With r2SCAN, we obtain for rhombohedral In22MgS48Sc8Tc [R3] a bulk modulus B of 83 GPa. With LDA, we obtain for tetragonal Hf2InOs4Ta [P4/mmm] a bulk modulus B of 267 GPa. Calculations on GaN [P42/mnm] with r2SCAN yield a bulk modulus B of 185 GPa. Experimentally, GaN (P63mc) has a bulk modulus of 180 GPa. With r2SCAN+rVV10, we obtain for rhombohedral BiHg2K12Te5 [R3m] a bulk modulus B of 16 GPa. Calculations on monoclinic AcIr2Si2 [P2_1/c] with r2SCAN yield a bulk modulus B of 149 GPa. Calculations on rhombohedral calcium titanium trioxide (CaTiO3) [R3c] with r2SCAN yield a bulk modulus B of 150 GPa. In the lab, CaTiO3 (orthorhombic perovskite, Pnma) shows a bulk modulus of 170.9 GPa (single crystal, single-crystal XRD equation of state). With r2SCAN, we obtain for orthorhombic Hf2O10Pb3 [Pbcn] a bulk modulus B of 152 GPa. Calculations on trigonal C5Ca2Ta4 [P-3m1] with r2SCAN yield a bulk modulus B of 146 GPa. Calculations on rhombohedral C2Hf3Te2 [R-3m] with r2SCAN+D4 yield a bulk modulus B of 66 GPa. With r2SCAN, we obtain for YCuSe2 [Pnma] a bulk modulus B of 62 GPa. Calculations on triclinic CaO6PrSbSr [P-1] with r2SCAN yield a bulk modulus B of 135 GPa. Calculations on tetragonal CrMg24O32V3Zn4 [P4/mmm] with r2SCAN+U yield a bulk modulus B of 171 GPa.